Simulation summary

SrCu3O4 in Cmmm, -1% uniaxial strain along [010] by DFT-PBEsol (remark: doubtful) => energy difference ΔE with respect to the unstrained lattice 0.964 meV/atom, uniaxial stress σ (positive in tension) -2.358 GPa
SrMgAgBi in No. 216 by HSE12s => calculated band-gap energy 0.00 eV
SrNiPtZn2 in No. 63 by DFT-r2SCAN => ΔE_f -0.46 eV/atom
MgMn2P2 in P-3m1 by PET-OMat-S (machine-learned potential) => Voigt–Reuss–Hill shear modulus 21.73 GPa, aggregate Young's modulus Y (VRH) 60.74 GPa, elastic constant C11 147.4 GPa, elastic constant C12 118.4 GPa, elastic constant C13 57.32 GPa, elastic constant C33 143.1 GPa
SiGe in Pmma, +3% biaxial strain in the (010) plane by PBEsol on HSE06 bands with spin–orbit coupling => 300 K electron mobility, perpendicular to the plane of strain 16160 cm² V⁻¹ s⁻¹
TaPd in P4/nmm by DFT-r2SCAN => elastic constant C13 173.9 GPa, elastic constant C33 293.9 GPa, elastic constant C44 118.2 GPa, ν_H 0.353
KCd2BO3BrCl in R3 by DFT-HSE06 => minimum optical phonon frequency ω_min at the Γ point (imaginary modes negative) 29.46 1/cm
ordered Cs0.75Rb0.25AsH in No. 1, under 3 GPa by DFT (LDA) => mean atomic volume 21.7 Å³/atom
Ti2WSi6 in No. 21 by DFT-r2SCAN => minimum optical phonon frequency ω_min at the Γ point (imaginary modes negative) 126.1 1/cm
NaGeCl3 in No. 161, +2.25% (0001) biaxial strain, out-of-plane dimension fixed by DFT-r2SCAN => ⟨d_NN⟩ 2.450 Å, d_min(Cl–first shell) 2.368 Å, longest Cl bond length in the first coordination shell 2.368 Å
V2Ga3 in No. 12, lattice parameters set to V2Al3 values by DFT-PBEsol => minimum optical phonon frequency ω_min at the Γ point (imaginary modes negative) 115.3 1/cm
Fe3GaSb2 in No. 191 by DFT-r2SCAN => mean atomic volume 17.7 Å³/atom
C40 chromium disilicide in No. 180, uniaxial strain ε = +3% along [11-20] by DFT-HSE06 (remark: without LO-TO splitting) => top zone-centre optical mode 509 1/cm; vs experiment: unstrained CrSi2 (P6422): highest zone-centre phonon 456 cm⁻¹ (single crystal, 295 K, circularly polarised Raman)
ordered Al0.25Ga0.75Se2 in No. 1 by r2SCAN+D4 (remark: doubtful: it includes the strain energy of another functional's geometry) => ΔE_f -0.55 eV/atom
Ca2GaSbO6 in I4/m by r2SCAN+D3(BJ) => ΔE_f -2.52 eV/atom
Ti4Mg3 in No. 191 by PET-MAD-S 1.6 (machine-learned potential) => bulk modulus B_0 78 GPa